First-principles data

formula	space group	system	theory	remark	result	expt.
AgF6Rb2Rh	Fm-3m, no. 225	-	GGA-PBEsol	-	calculated smallest direct gap 1.277 eV	-
In	I4/mmm	-	GGA-PBEsol	-	mean atomic volume 25.6 Å³ per atom	volume 25.49 Å³/atom (diffraction)
CoGaSc2	P4/mmm, no. 123	-	r2SCAN meta-GGA	-	ΔE_f -0.55 eV atom⁻¹	-
Ga3B5N6As2	Pmm2	-	r2SCAN+D3(BJ)	-	calculated band gap 0.00 eV	-
O8Si3Sn	C2, no. 5	-	r2SCAN meta-GGA	-	mean atomic volume 15.1 Å³ per atom	-
CuSe6Y3	P-1, no. 2	+1% uniaxial strain along [001]	r2SCAN meta-GGA	-	d_max from Y to its first coordination shell 3.032 Å; ⟨ε_⊥⟩ -0.318 %	-
Ca3As2 (calcium arsenide)	P63/mmc, no. 194	-	GGA-PBEsol	-	ΔE_f -1.03 eV atom⁻¹	-
Ag2AlLiSc4	R-3m, no. 166	-	WC	-	DOS within ~0.2 eV of E_F 1.096 states/eV per atom	-
Bi2Ga2Te5	P-3m1, no. 164	-	DFT-LDA	doubtful: it includes the strain energy of another functional's geometry	ΔE_f -0.18 eV atom⁻¹	-
As4S3Se2	C2/c, no. 15	-	MGGAC	doubtful	hole effective mass (harmonic mean over directions) 0.629 m_e	-
C3Hf4In	P63/mmc, no. 194	-	r2SCAN meta-GGA	-	ΔE_f -1.04 eV atom⁻¹	-
Sr2WO4	I4/mmm	-	MACE-MPA-0 (machine-learned potential)	-	Voigt–Reuss–Hill shear modulus 53.20 GPa; aggregate Young's modulus Y (VRH) 139.1 GPa; C11 229.7 GPa; C12 76.37 GPa; C13 76.89 GPa; C33 171.4 GPa	-
C6H4F4Br2Bi2	P-1, no. 2	-	HSE06+D3	-	mean atomic volume 18.8 Å³ per atom	-
Cr2Cu2Pb2S5Te	Pm, no. 6	-	PET-OMat-S (machine-learned potential)	-	ΔE_f -0.40 eV atom⁻¹	-
AlCo6Sn5	Cmmm, no. 65	no spin	r2SCAN+rVV10	doubtful: it includes the strain energy of another functional's geometry	E − E(FM start) 214.8 meV per Co atom	-
Fe3AlInSi3	P-1	+2% biaxial strain in the (001) plane	evGW0@r2SCAN	doubtful	calculated smallest direct gap 0.803 eV	-
AsS	C2/c	at 4.5 GPa	DFT-LDA	-	hole effective mass (harmonic mean over directions) 0.476 m_e	-
Co7Ni	I4/mmm	on the lattice of Co7Ir	GGA-PBEsol	doubtful: it relaxed to a cell whose proportions differ from the given one's by over 8%	DOS within ~0.2 eV of E_F 1.457 states/eV per atom; spin polarization ratio near the Fermi energy -79.19 %; maximum local spin moment 1.806 Bohr magnetons	-
C11H8BrN3O	P-1, no. 2	at 1 GPa	RS-DDH	-	calculated band gap 4.23 eV	-
Ga7Ti	Fm-3m, no. 225	+0.5% biaxial strain in the (001) plane	DFT-LDA	-	calculated band gap 0.00 eV	-
LiBrI6	R-3m	-	DD-RSH-CAM	-	calculated band gap 2.15 eV	-
NbC (niobium carbide)	F-43m, no. 216	-	HSE06 hybrid DFT	-	mean atomic volume 13.9 Å³ per atom	NbC (Fm-3m): volume 11.16 Å³/atom (diffraction)
C8H4N2S2	P21/c, no. 14	at 6 GPa	M08-SO	-	calculated smallest direct gap 5.904 eV	-
Si4Sn	I41/amd, no. 141	on the lattice of GeSi4	r2SCAN meta-GGA	-	calculated smallest direct gap 0.193 eV	-